Calculated properties

SCAN gives NaCuHgTe2 [No. 115] a volume of 27.9 Å³/atom.
MACE-MPA-0 (machine-learned potential) predicts that Cd3HgSeSTe2 [No. 156] has a formation energy of -0.45 eV/atom.
vdW-DF-cx predicts that ordered Li0.8Na0.2F [No. 139] (remark: doubtful) has a hole mass (harmonic mean over directions) of 2.381 m_e.
PBE+U predicts that MgCoTi2O6 [R3] (remark: doubtful: the run may have ended in a false, metastable or unconverged electronic or spin state) has a net magnetic moment of 0.30 μB/atom.
PBE+D3(BJ) predicts that WMoS2Se2 [P3m1] (+3% biaxial strain in the (0001) plane) has a strain normal to the (0001) plane of -1.033 %.
LDA predicts that Ga2Al2N3P [No. 25] has a bulk modulus of 163 GPa.
Measurements on unstrained SiO2 (P6222) find a volume of 13.23 Å³/atom (diffraction). PBEsol predicts that beta-quartz silica (-0.75% [1-100] uniaxial strain) has a volume of 13.8 Å³/atom.
PBEsol gives MoFeNi2 [Pmmm] (+2% biaxial strain in the (001) plane) a longest distance from Fe to its first shell of neighbours of 2.594 Å and a strain normal to the (001) plane of -1.208 %.
PBEsol predicts that ordered Sn0.25Si0.75 [No. 115] has a lowest optical phonon at the zone centre (negative if imaginary) of 91.78 cm⁻¹.
rev-vdW-DF2 predicts that ordered GeSe0.75S0.25 [No. 36] has a mean electron effective mass of 0.23 m_e.
PBE predicts that EuSrHfZrO6 [No. 216] (under 4 GPa pressure) has a lattice constant a of 8.240 Å, a density of 7.187 g/cm³, a mean distance to the nearest neighbour of 2.225 Å, a shortest distance from Zr to its first shell of neighbours of 2.069 Å, a longest distance from Zr to its first shell of neighbours of 2.069 Å and a change in volume of -2.357 %.
LDA gives NiC6 [No. 191] a volume of 7.9 Å³/atom.
PBE gives molybdenum monocarbide [No. 194] (at the lattice parameters of MoN) a density of states within about 0.2 eV of the Fermi level of 0.344 states/eV per atom and a mean Fermi velocity of 4.363 10⁵ m/s.
PBE predicts that bismuth oxysulfide [No. 139] has a mean electron effective mass of 0.19 m_e.
PBE predicts that Ag2FBr [No. 129] has a lowest optical phonon at the zone centre (negative if imaginary) of -48.30 cm⁻¹.
PET-OMat-S (machine-learned potential) predicts that a sheet of In2TeSe (+2% biaxial strain in its plane) has an energy relative to the unstrained cell of 5.494 meV/atom and a mean in-plane stress, positive in tension of 1.078 N/m.
PW91 gives Heusler TiFe2Sn ((001) in-plane biaxial strain of -0.5%) a computed band gap of 0.00 eV.
PBEsol gives TiSiC2 [No. 156] (+1.6% equibiaxial strain in (11-20), other strain components zero) a lowest optical phonon at the zone centre (negative if imaginary) of 197.1 cm⁻¹.
PBE gives Pt3Cd3AlAs [No. 25] (remark: doubtful: it includes the strain energy of another functional's geometry) a formation energy of -0.30 eV/atom.
MACE-MPA-0 (machine-learned potential) predicts that AgAsS2 [No. 166] has a shear modulus (Hill average) of 21.62 GPa, a Young's modulus (Hill average) of 58.75 GPa, an elastic constant C11 of 116.7 GPa, an elastic constant C12 of 49.84 GPa, an elastic constant C13 of 53.22 GPa and an elastic constant C33 of 84.63 GPa.
r2SCAN predicts that CoNiTe2 [P-3m1] (at 20 GPa) has a lowest optical phonon at the zone centre (negative if imaginary) of 135.5 cm⁻¹.
LDA predicts that AlBNAs [No. 187] (at the lattice parameters of AlBNP) has a lowest optical phonon at the zone centre (negative if imaginary) of -179.1 cm⁻¹.
In experiments on LaAlO3 (perovskite, R-3c), the formation enthalpy is -1801.6 kJ/mol, or -3.7345 eV/atom (298 K). PBEsol predicts that lanthanum aluminate [No. 148] has a formation energy of -3.13 eV/atom.
r2SCAN gives Ba2Mg2MnF10 [No. 12] a computed gap between filled and empty bands at the mesh's k-points, which can be wider than the band gap (0 if under 0.1 eV) of 4.29 eV.